Q: What does WC give for intermetallic CoAg (P-6m2) (-2% uniaxial strain along [11-20])?
A: The magnetic moment is 0.88 μB/atom.

Task: estimate the DFT-PBEsol result for Mn3Co3Ga2N2 (manganese cobalt gallium nitride) (Pmmm).
Answer: magnetic moment 0.21 μB/atom

Task: estimate the DFT-PBEsol result for CrLiO4P (I-4).
Answer: magnetic moment 0.57 μB/atom

Task: estimate the DFT (r2SCAN) result for HfNbV2O8 (hafnium niobium vanadium oxide) (P2) (spins ferromagnetic).
Answer: magnetic moment 0.25 μB/atom

Task: estimate the DFT-PBE result for CrCsP2Te7 (C2) (-2% uniaxial strain along [100]).
Answer: magnetic moment 0.27 μB/atom

Q: What does LAK give for intermetallic FeCoPd (I4mm)?
A: The magnetic moment is 1.76 μB/atom.

Task: estimate the HSEsol result for Gd2O3 (gadolinium oxide) (P-3m1) (on the lattice of La2O3).
Answer: magnetic moment 2.80 μB/atom

Q: What does r2SCAN0 give for MnO4Se (Cmcm) (spins ferromagnetic)?
A: The magnetic moment is 0.83 μB/atom.

Task: estimate the DFT-PBEsol result for cubic O3RuSr (at 3 GPa) (remark: not the ground state).
Answer: magnetic moment 0.29 μB/atom
Experimentally, O3RuSr (GdFeO3-type orthorhombic perovskite, Pnma) at ambient pressure has a saturation moment per atom of 0.32 μB (approximate).

Task: estimate the PBE+U result for Li2MgMn3O8 (lithium magnesium manganese oxide) (R-3m).
Answer: magnetic moment 0.64 μB/atom
As measured, Li2MgMn3O8 (P4332) has a net moment of 0.643 μB/atom (roughly, at 1.8 K, by magnetisation measurements, on a polycrystal).

Q: What does DFT (r2SCAN) give for LiFeNb2O6 (lithium iron niobium oxide) (Pmm2) (at 8 GPa)?
A: The magnetic moment is 0.31 μB/atom.

Task: estimate the DFT (r2SCAN) result for Fe2Te3O9 (P63/m).
Answer: magnetic moment 0.00 μB/atom